Simulation summary

Ti3Mo2Al (P4/mmm); EAM (force field) (remark: doubtful: it relaxed to a cell whose proportions differ from the given one's by over 8%); V/N: 16.9 Å3/atom
ordered Hf0.5Zr0.5Se0.75S0.5Te0.75 (Pm); r2SCAN+D3(BJ); V/N: 27.3 Å3/atom
Mg4ZnO5 (I4/m), +0.5% biaxial strain in the (100) plane; rigid-ion Morse (force field); V/N: 9.5 Å3/atom
L12 Pt3Cu; MEAM (force field); V/N: 14.4 Å3/atom
TiMo3Ga2C2 (P3m1); r2SCAN+SOC; V/N: 13.2 Å3/atom
wurtzite SiGe (P63mc); DFT-LDA; V/N: 20.7 Å3/atom
CaLaRu2Sn2 (P4mm), +1.5% biaxial strain parallel to (001); r2SCAN+SOC; V/N: 25.0 Å3/atom
MgAg2SiSe4 (I-42m); GGA-PBEsol; V/N: 24.6 Å3/atom
zinc blende BP, +2% strain applied along the [110] axis; r²SCAN; V/N: 11.8 Å3/atom [experiment: unstrained BP (F-43m): volume = 11.77 Å³/atom (diffraction)]
PbCaS2 (R-3m); GGA-PBEsol; V/N: 24.2 Å3/atom
Nb3Sb (Pm-3n), +2.4% biaxial strain in the (110) plane; r²SCAN; V/N: 18.9 Å3/atom [experiment: unstrained Nb3Sb (Pm-3n): volume = 18.24 Å³/atom (diffraction)]
SrNbNO2 (I4cm), +0.5% uniaxial strain along [110]; GGA-PBEsol; V/N: 13.1 Å3/atom